How well do first-principles methods describe TlBF4 (Pnma)?

Bulk modulus. Calculations give 26 GPa with r2SCAN+rVV10 and 22 GPa with r2SCAN. Experiment gives 16.8 GPa.

Volume. Calculations give 14.74 Å³/atom with r2SCAN+rVV10 and 15.38 Å³/atom with r2SCAN. Measurements give 16.17 Å³/atom (diffraction) and 16.96 Å³/atom (diffraction).